DFT results

[PET-OMAD-S (machine-learned potential)] delta-MoN (P6_3mc), biaxially strained by -1% in the (0001) plane: volume = 9.7 Å³ per atom [experiment: unstrained MoN (P63mc): volume = 10.01 Å³/atom (diffraction)]
[PET-OMAD-S (machine-learned potential)] Al3InP4 (P-43m), +1% uniaxial strain along [001]: volume = 21.6 Å³ per atom
[DFT (r2SCAN)] cubic Sr2TiFeO6 (Fm-3m): volume = 11.4 Å³ per atom
[r2SCAN+rVV10] trigonal HgSiNSb (P3m1): volume = 21.4 Å³ per atom
[DFT (PBEsol)] orthorhombic HfZr2O6 (Immm), pressure: 12 GPa: volume = 10.3 Å³ per atom
[DFT (PBE)] rocksalt NaCl (Fm-3m): volume = 23.1 Å³ per atom [experiment: volume = 22.43 Å³/atom (diffraction)]
[GFN1-xTB (tight binding)] Si7Ge (P-43m): volume = 22.3 Å³ per atom
[SevenNet-0 (machine-learned potential)] hexagonal CrPtAs (P-62m): volume = 16.7 Å³ per atom
[DFT (PBEsol)] rhombohedral Li2SbNbO6 (R-3): volume = 10.5 Å³ per atom
[DFT (PBEsol)] monoclinic ordered Ga0.5Al0.5N (P2/m): volume = 8.9 Å³ per atom
[DFT (PBE)] rhombohedral CdB2ZrO6 (R-3), biaxially strained by +1% in the (0001) plane: volume = 11.4 Å³ per atom
[DFT (PBE)] rhombohedral ordered In0.5Ga0.5As0.5Sb0.5 (R3m): volume = 29.8 Å³ per atom
[DFT (PBEsol)] Sr2SnTiO6 (Fm-3m): volume = 12.6 Å³ per atom
[DFT (PBE)] La2Co2O3Se2 (I4/mmm), no spin: volume = 15.9 Å³ per atom [experiment: La2Co2O3Se2 (I4/mmm): volume = 16.73 Å³/atom (10 K, diffraction)]
[RPBE] orthorhombic MoAl (Cmmm): volume = 15.6 Å³ per atom
[DFT (PBE)] orthorhombic RbAuSe (Cmcm): volume = 35.5 Å³ per atom [experiment: volume = 31.76 Å³/atom (diffraction)]
[PET-OMAD-S (machine-learned potential)] cubic CuPt7 (Fm-3m), [110] axis strained uniaxially by +1%: volume = 14.6 Å³ per atom [experiment: unstrained CuPt7 (Fm-3m): volume = 14.77 Å³/atom (diffraction)]
[DFT (PBEsol)] trigonal ordered In0.5Ga0.5P (P3m1): volume = 22.7 Å³ per atom
[DFT (PBEsol)] orthorhombic Fe4Ni (Fmmm), biaxially strained by +1% in the (001) plane: volume = 11.0 Å³ per atom
[PET-OMat-S (machine-learned potential)] ZrTiO4 (Pmn21): volume = 19.3 Å³ per atom
[DFT (r2SCAN)] tetragonal ordered In0.5Ga2.5AsN4 (P-42m): volume = 12.9 Å³ per atom
[r2SCAN+rVV10] monoclinic ordered In0.5Ga0.5P0.5Sb0.5 (Cm): volume = 26.9 Å³ per atom
[PBEsol+U] trigonal PbZn5S6 (P3m1): volume = 20.3 Å³ per atom
[MACE-MPA-0 (machine-learned potential)] C15 CaPd2 (Fd-3m), at 1.5 GPa: volume = 19.1 Å³ per atom
[GFN1-xTB (tight binding)] orthorhombic NbW3Se8 (Pmm2): volume = 18.5 Å³ per atom
[DFT (r2SCAN)] tetragonal Ga2AlNAs2 (I-4m2): volume = 18.5 Å³ per atom
[DFT (PBE)] cubic CuAg3Cl4 (P-43m): volume = 25.5 Å³ per atom
[PET-OMat-S+D3(BJ) (machine-learned potential)] WMoS4 (P-6m2), -1.5% biaxial strain in the (0001) plane: volume = 17.1 Å³ per atom
[SevenNet-0 (machine-learned potential)] Ti2AlN MAX phase, biaxially strained by +1% in the (10-10) plane: volume = 13.4 Å³ per atom
[DFT (PBE)] anti-CdI2-type Ag2F: volume = 15.5 Å³ per atom [experiment: volume = 14.56 Å³/atom (diffraction)]
[revTPSS] B2 CoFe (Pm-3m): volume = 11.1 Å³ per atom [experiment: volume = 11.66 Å³/atom (diffraction)]
[DFT-LDA] CsS2 (I4/mmm): volume = 31.2 Å³ per atom